DFT results

1. HgCdS2 (P-4m2, tetragonal): r2SCAN meta-GGA volume per atom 26 Å³/atom
2. Cs2SnSe3 (C2/m): r2SCAN meta-GGA unit cell dimension a 14.89 Å, cell parameter along the b axis 7.582 Å, unit cell dimension c 10.68 Å, ∠(a, c) of the conventional cell 124.8 degrees; vs experiment: a = 14.634, b = 7.472 Å (crystal structure determination, on the paper's own axes)